Computed values

Formula & Space group & Case & Method & Remark & Result & measured \\
\hline
CoPt3 & Pm-3m, no. 221 & - & rev-vdW-DF2 & - & net magnetic moment μ 0.72 Bohr magnetons per atom & saturation moment per atom 0.7 μB \\
CeVO4 & I41/amd & - & r2SCAN+U & - & computed direct gap E_g^dir 0.69 eV & band gap 1.8 eV (powder, diffuse reflectance) \\
inverse Heusler Fe2CoGa & - & - & RPBE & - & net magnetic moment μ 1.42 Bohr magnetons per atom & Fe2CoGa (L2_1, Fm-3m): saturation moment per atom 1.27 μB \\
1T-NiTe2 & P-3m1 & - & BLYP & - & atomic volume 26.9 Å^3/atom & volume 22.94 Å³/atom (diffraction) \\
Tl2SnS3 & C2/m, no. 12 & - & vdW-DF-cx & - & computed direct gap E_g^dir 0.72 eV & band gap 1.44 eV (monoclinic) \\
BaEr2ZnO5 & Pnma & - & DFT (PBE) & of the electrons alone, at long wavelengths & optical refractive index 2.13; birefringence δ 0.0218 & - \\
columbite CoNb2O6 & - & - & PBE+D3 & D3 may have made this false & E_f -2.23 eV atom⁻¹ & - \\
CoP2 & P21/c, no. 14 & - & HSE06 hybrid DFT & - & a-axis lattice constant 5.500 Å; cell length b 5.510 Å; unit-cell parameter c 5.557 Å; ∠(a, c) 115.64 ° & a = 5.55, b = 5.54, c = 5.61 Å (powder, on the paper's own axes) \\
perovskite KCoF3 & Pm-3m, no. 221 & - & r2SCAN+U, at 300 K with vibrations & - & atomic volume 13.7 Å^3/atom & volume 13.49 Å³/atom (diffraction) \\
wurtz-stannite Cu2CdSiS4 & - & geometry optimized with r2SCAN & DD-RSH-CAM with spin-orbit coupling & - & computed band-gap energy 3.00 eV & band gap 2.45 eV (wurtz-stannite, 300 K, indirect) \\
Pb7Bi4Se13 & C2/m, no. 12 & - & OFR2 & - & atomic volume 28.7 Å^3/atom & volume 28.43 Å³/atom (100 K, diffraction) \\
rock-salt CsH & Fm-3m & - & r2SCAN+D4 & - & atomic volume 31.3 Å^3/atom & volume 32.40 Å³/atom (diffraction) \\
CsCl-type CsI & Pm-3m, no. 221 & cell and ions relaxed in r2SCAN+rVV10 & r2SCAN+rVV10 with independent particles and HSE06's gap, at 589 nm & - & optical refractive index 1.88; birefringence δ 0.000 & refractive index 1.7876 (CsCl structure, at 589 nm, 298 K) \\
kesterite-type Cu2ZnGeSe4 & - & - & r2SCAN-L & - & E_f -0.40 eV atom⁻¹ & - \\
CePt2 & Fd-3m & - & RPBE & - & local spin moment on Ce 0.85 Bohr magnetons & - \\
α-CsCl & - & - & rVV10 & - & long-wavelength transverse optical (TO) phonon frequency 105 cm⁻¹ & zone-centre TO phonon 99 cm⁻¹ (infrared reflectivity oscillator fit) \\
NaCl-type GdN & - & - & B3LYP & - & E_f -1.67 eV atom⁻¹ & formation enthalpy -331 kJ/mol (rock salt) \\
LaCuOSe & P4/nmm & - & HSEsol & - & a-axis lattice constant 4.020 Å; unit-cell parameter c 8.712 Å & a = 4.067, c = 8.797 Å (powder, X-ray diffraction) \\
Pt2B & P63/mmc & - & B3LYP & - & atomic volume 13.3 Å^3/atom & - \\
rock-salt AgBr & - & - & revPBE & - & a-axis lattice constant 5.948 Å & a = 5.76 Å \\
stibnite Sb2S3 & - & - & revPBE+D3 & the highest polar mode's & long-wavelength transverse optical (TO) phonon frequency 327 cm⁻¹ & - \\
L21 Co2MnGe & - & - & BEEF-vdW & - & local spin moment on Co 1.03 Bohr magnetons; local spin moment on Mn 3.05 Bohr magnetons & ordered moment 0.75 μB (for Co, spin moment, neutron scattering), ordered moment 3.25 μB (for Mn, XMCD) \\
Sr2AlNbO6 & Fm-3m, no. 225 & - & HSE06+D3 & of the electrons alone, at long wavelengths & optical refractive index 2.01; birefringence δ 0.000 & - \\
Tl4CdI6 & P4/mnc, no. 128 & - & HSE06 hybrid DFT & - & a-axis lattice constant 9.437 Å; unit-cell parameter c 9.913 Å & a = 9.229, c = 9.605 Å (293 K, diffraction) \\
Cd4P2I3 & Pbca & - & r2SCANh & - & atomic volume 29.4 Å^3/atom & volume 28.83 Å³/atom (diffraction) \\
zinc-blende BP & F-43m, no. 216 & - & HSEsol & - & static ε_r 8.5 & static permittivity 11 (zincblende, 300 K) \\
Mg10Si3O14(OH)4 & Pnn2, no. 34 & - & r2SCAN+D4 & - & shear modulus (isotropic average) 102 GPa; orientation-averaged Young's modulus 250 GPa; Poisson's ratio of a randomly oriented polycrystal 0.230; elastic tensor component C11 288 GPa; elastic tensor component C12 70.8 GPa; elastic tensor component C13 96.2 GPa & Mg10Si3O14(OH)4 (superhydrous B, Pnnm): shear modulus 96.99 GPa (Hill average of single-crystal elastic constants), Poisson's ratio 0.24 (Hill average of single-crystal elastic constants) \\
Ru2MnGe & Fm-3m & - & r2SCANh & - & local spin moment on Mn 3.64 Bohr magnetons & ordered moment 3.8 μB (for Mn, neutron diffraction) \\
Co2TiSi & Fm-3m & - & MS2 & - & E_f -0.68 eV atom⁻¹ & formation enthalpy -245.6 kJ/mol (powder, 298 K, high-temperature direct synthesis calorimetry) \\
normal spinel MgAl2O4 & - & - & revPBE+D3 & - & a-axis lattice constant 8.105 Å & a = 8.08 Å \\
TiBr4 & Pa-3, no. 205 & - & DFT (PBEsol) & - & E_f -1.16 eV atom⁻¹ & formation enthalpy -616.5 kJ/mol (powder, 298.15 K, calorimetry of the direct reaction of titanium with bromine) \\
Ag6Mo10O33 & P-1 & - & HSE06 hybrid DFT & it relaxed far from the starting structure & static ε_r 16.1 & static permittivity 14 (ceramic, microwave frequency, sintered at 500 °C) \\